formula  symmetry  system  theory  remark  result  measured
InPS2Se2  P1  -  rev-vdW-DF2  -  shear modulus (VRH average) 12.50 GPa; Young's modulus E in the Hill approximation 31.95 GPa; isotropic Poisson ratio (VRH) 0.278; longitudinal sound velocity v_l (polycrystalline) 3.239 km s⁻¹; transverse sound velocity v_t of the polycrystalline aggregate 1.797 km s⁻¹  -
Mg2Pt4B  Cmmm  -3% biaxial strain in the (001) plane  PET-OMAD-S (machine-learned potential)  -  elastic strain energy 31.68 meV/atom; average in-plane stress (σ_xx + σ_yy)/2 (tensile > 0) -12.37 GPa  -
C40 chromium disilicide  -  -  LDA  -  theoretical E_gap 0.31 eV  band gap = 0.35 eV (C40, single crystal)
MnTcF₆  Fm-3m  (001)-layered antiferromagnetic order  HSE06  -  largest local spin magnetic moment μ_spin 4.631 μB  -
BeCu₂PbTe₄  P1  -  PBEsol  -  formation energy from the elements -0.10 eV atom⁻¹  -
Fe₂Co₃Pd₄  C2/m  -  PBEsol  -  net magnetization 1.38 μB/atom  -
Ti₂WAl  P4/mmm  -  LDA  -  bulk modulus 164 GPa  -
B2 PdCu  -  -  sX-LDA  -  density of states within about 0.2 eV of the Fermi energy 0.152 states/eV per atom; ⟨v_F⟩ 13.16 10⁵ m/s  -
UNi₅  F-43m  biaxially strained by +2% in the (001) plane  r²SCAN  -  calculated density 11.55 g/cm3; average nearest-neighbor distance ⟨d_NN⟩ 2.477 angstrom; min. U–1NN distance 2.744 angstrom; largest U–ligand distance in the first coordination shell 2.918 angstrom; strain along the (001) plane normal -2.166 %  unstrained UNi5 (face-centered cubic, F-43m): density = 11.31 g/cm³
Hf3MoN3  R3m  at 1.5 GPa  r²SCAN  -  theoretical E_gap 0.00 eV  -
Co₂Ga₃  P-3m1  +2% [0001] uniaxial strain, lateral dimensions fixed  MS0  -  density of states within about 0.2 eV of the Fermi energy 0.835 states/eV per atom  -
CoNi₃Cu₄  Cmm2  -  PBEsol  -  net magnetization 0.32 μB/atom  -
Hf4Co2NiIr  Pmm2  -  PET-OMat-S (machine-learned potential)  -  bulk modulus 161 GPa  -
cubic lanthanum cobaltate  -  -  r²SCAN  doubtful  net magnetization 0.32 μB/atom  LaCoO3 (phase not stated): saturation moment per atom = 0.14 μB (epitaxial film under tensile strain)
PdIn₃Bi₃  I4mm  -  vdW-DF2  doubtful  density of states within about 0.2 eV of the Fermi energy 0.471 states/eV per atom  -
Rh₂BiAsS₂  P2₁  -  PBEsol+DMFT  -  maximum PM-phase persistent d-shell moment 0.012 μB; largest unscreened (instantaneous) d-shell local moment 1.178 μB  -
antifluorite dilithium sulfide  -  -  optB88-vdW  -  isotropic Poisson ratio (VRH) 0.181; longitudinal sound velocity v_l (polycrystalline) 7.265 km s⁻¹; transverse sound velocity v_t of the polycrystalline aggregate 4.535 km s⁻¹; Debye temperature from elastic constants 596.9 K  -
Ti₅C₃P₂  R-3m  -  r2SCAN+SOC  -  density of states within about 0.2 eV of the Fermi energy 0.454 states/eV per atom  -
AuIn₄  I4₁/a  -  PBEsol  -  density of states within about 0.2 eV of the Fermi energy 0.409 states/eV per atom  -
Cd3ZnS2Se2  R-3m  -  N12  -  theoretical E_gap 0.00 eV  -
KGaSnS₄  I-4  -  SevenNet-l3i5 (machine-learned potential)  -  formation energy from the elements -0.75 eV atom⁻¹  -
GaAlAs₂  P3m1  -  TM  -  theoretical E_gap 1.07 eV  -
Ti₂TaAl₃  Cmmm  -1.2% strain applied along the [100] axis  r²SCAN  -  reflectivity at 589 nm 50.34 %; optical constant n at 589 nm 2.924; imaginary part of the refractive index at 589 nm 2.856; optical constant n at 193 nm 2.170; imaginary part of the refractive index at 193 nm 2.461  -
Ga₅Al₃Sb₈  Amm2  -  PBEsol  -  m_e* 0.03 m_0  -
In₆NSb₂PAs₂  Cm  -  r²SCAN  -  lattice parameter a 15.95 angstrom; lattice parameter b 4.242 angstrom; c lattice constant 10.12 angstrom; calculated density 5.686 g/cm3; average nearest-neighbor distance ⟨d_NN⟩ 2.508 angstrom; lattice angle β of the conventional cell 105.8 °  -
Pd₄Co₄Si₃Ge  I4mm  keeping the Pd₄Pt₄Si₃Ge lattice  optB88-vdW  -  net magnetization 0.00 μB/atom  -
ZrCoAs  P4/nmm  on the lattice of ZrIrAs  PBEsol+DMFT  -  maximum PM-phase persistent d-shell moment 0.379 μB; largest unscreened (instantaneous) d-shell local moment 1.517 μB; ratio of the quasiparticle effective mass to the band mass 1.448  -
Ag₂AlGaO₄  R-3m  -  GAM  -  shear modulus (VRH average) 47.69 GPa; Young's modulus E in the Hill approximation 127.1 GPa; elastic stiffness coefficient c11 222.6 GPa; elastic stiffness coefficient c12 77.01 GPa; elastic stiffness coefficient c13 48.01 GPa  -
tetragonal triuranium silicide  -  -  r²SCAN  -  mean atomic volume 18.9 Å3/atom  volume = 19.77 Å³/atom (diffraction)
TaMoCN  P3m1  -  PET-OMat-S (machine-learned potential)  -  formation energy from the elements -0.48 eV atom⁻¹  -
InGaS₃  P6₁  pressurized to 4.5 GPa  HSE06  -  mean atomic volume 21.6 Å3/atom  -
CaC2  I4/mmm  +3% biaxial strain in the (001) plane  mBJ  -  m_e* 0.51 m_0  -